Computed values

[PBEsol] KTaO3 (Pm-3m), +2.4% uniaxial strain along [001], other dimensions held (remark: without LO-TO splitting): highest phonon wavenumber at q = 0 (without LO–TO splitting) = 517 cm-1; vs measured: unstrained KTaO3 (Pm-3m): highest zone-centre phonon 546 cm⁻¹ (single crystal, 300 K, hyper-Raman scattering)
[r2SCAN+D3(BJ)] 1T-HfSe₂: maximum zone-centre vibrational frequency of the computational cell = 221.7 cm-1
[rMS-RPBEl] HfZr2Cu (P4/mmm): volume = 19.9 Å^3/atom
[LDA] intermetallic Ti₂AlAg (No. 123): electronic DOS in a window of about ±0.4 eV centered on the Fermi energy = 1.164 states/eV per atom, maximum zone-centre vibrational frequency of the computational cell = 323.7 cm-1
[r²SCAN] intermetallic CaYRh₂ (No. 123): volume = 19.8 Å^3/atom
[MS-PBEl] Cs₂KIrBr₆ (cesium potassium iridium bromide) (No. 225): formation energy from the elements = -1.20 eV/atom
[AM05] Rb2NaZrOF5 (I4mm): formation energy from the elements = -3.18 eV/atom
[r2SCAN+D4] Na₃TeF (No. 221): calculated band gap = 3.07 eV
[HISS] Ca2AlSi (Amm2): calculated band gap = 0.00 eV
[PBEsol] Mg3Zn2S5 (R-3m): formation energy from the elements = -1.11 eV/atom
[PBEsol] MgZn2Te3 (Cmc21) (remark: doubtful): lattice thermal conductivity at 300 K, averaged over x, y and z = 9.146 W/mK, lattice thermal conductivity (κxx + κyy + κzz)/3 at 300 K with one isotope per element = 9.409 W/mK
[r²SCAN] Pt₄Al₃Ge (platinum aluminum germanide) (No. 6) (remark: doubtful: the cell and its end members may not have kept one structure): energy of mixing ΔE_mix (reference states: PtGe and PtAl, both in space group Pnma) = -11.68 meV per atom
[MS1] Ga₄PAs₂Sb (No. 115): volume = 23.7 Å^3/atom
[r²SCAN] Cu3AgSi2Se6 (P1): directionally averaged hole effective mass (harmonic mean) = 0.740 m0, maximum zone-centre vibrational frequency of the computational cell = 442.8 cm-1, energy of mixing ΔE_mix (reference states: Cu₂SiSe₃ and Ag₂SiSe₃, both in space group Cmc21) = 6.651 meV per atom
[vdW-DF3-opt2] 1T-ZrS₂: volume = 22.2 Å^3/atom
[PBEsol+DMFT] FeCo3 (R-3m): calculated band gap = 0.00 eV
[SCAN] Cs₄Cd₂SnSi (cesium cadmium tin silicide) (No. 38) (remark: doubtful: it includes the strain energy of another functional's geometry): formation energy from the elements = -0.19 eV/atom
[MACE-MPA-0+D3(BJ) (machine-learned potential)] AlIn₃P₂AsSb (No. 1), uniaxial strain ∥ [010]: +1% (remark: without LO-TO splitting): highest phonon wavenumber at q = 0 (without LO–TO splitting) = 415 cm-1
[PET-OMAD-S+D3(BJ) (machine-learned potential)] Sn₃S₂Se₄ (No. 164) (remark: doubtful: it relaxed to a cell whose proportions differ from the given one's by over 8%): minimum optical phonon frequency ω_min at the Γ point (imaginary modes negative) = 31.84 cm-1
[r2SCAN+D4] InGaAl2P4 (Amm2): calculated minimum vertical band gap = 1.732 eV
[r²SCAN] intermetallic Ni₂Ga₂Sn (No. 164), ε_biax = -4.5% in the (0001) plane: electronic DOS in a window of about ±0.2 eV centered on the Fermi energy = 0.270 states/eV per atom, strain energy = 43.00 meV per atom, ⟨σ∥⟩ (tension positive) = -10.22 GPa
[HSE06] Cd2Si2BiAs3 (C2): me* = 0.05 m0
[DD-r2SCANH] Pt₂S₂ClF₃ (No. 1): calculated minimum vertical band gap = 3.817 eV
[optB88-vdW] intermetallic NbAuAl₂ (No. 123), ε_biax = -1% in the (100) plane: electronic DOS in a window of about ±0.2 eV centered on the Fermi energy = 0.349 states/eV per atom, mean Fermi speed = 4.767 10⁵ m/s, strain energy = 2.296 meV per atom, ⟨σ∥⟩ (tension positive) = -2.163 GPa
[PET-OMAD-S (machine-learned potential)] intermetallic ScPb (No. 63) (remark: without LO-TO splitting): highest phonon wavenumber at q = 0 (without LO–TO splitting) = 200 cm-1
[r²SCAN] Mo (No. 223): electronic DOS in a window of about ±0.2 eV centered on the Fermi energy = 0.515 states/eV per atom, G_VRH = 101.4 GPa, Young's modulus (Voigt–Reuss–Hill average) = 270.1 GPa, elastic constant C11 = 507.1 GPa, elastic constant C12 = 147.9 GPa, elastic constant C44 = 67.78 GPa; vs measured: Mo (Im-3m): shear modulus 122.9 GPa (300 K, Hill average from single-crystal stiffnesses); Mo (bcc, Im-3m): Young's modulus 343 GPa
[r²SCAN] orthorhombic LaGaO₃, +3.6% shear, axes [100] and [010] (remark: doubtful): minimum optical phonon frequency ω_min at the Γ point (imaginary modes negative) = 47.92 cm-1, mean electronic dielectric constant ε∞ = 4.653, directionally averaged long-wavelength refractive index = 2.157
[WC] Au (No. 225), uniaxial strain ∥ [001]: +1.5%: product of resistivity and electron mean free path in the ab plane = 8.431 10⁻¹⁶ Ω m², product of resistivity and electron mean free path along the c direction = 8.370 10⁻¹⁶ Ω m²
[r²SCAN] Al₃PAs₂ (No. 44): lattice parameter along the a axis = 3.967 Å, lattice parameter b = 11.89 Å, lattice parameter c = 5.604 Å, theoretical density = 3.288 g/cm^3, avg. NN distance rNN = 2.401 Å, shortest P–neighbor distance in the first coordination shell = 2.373 Å
[rVV10] As₂OSe₂ (No. 12) (remark: doubtful): me* = 0.27 m0
[r²SCAN] Cd₄SSe₂Te (No. 160), +2% biaxial (101̄0) strain at constant perpendicular cell length: minimum optical phonon frequency ω_min at the Γ point (imaginary modes negative) = 26.56 cm-1
[MACE-MPA-0 (machine-learned potential)] Zr₃PdPtNiAl₃ (No. 174): elastic constant C44 = 72.59 GPa, ν (Hill average) = 0.360, polycrystalline longitudinal sound velocity = 4.956 km/s, isotropic aggregate VS = 2.316 km/s, Debye temperature from elastic wave velocities = 300.2 K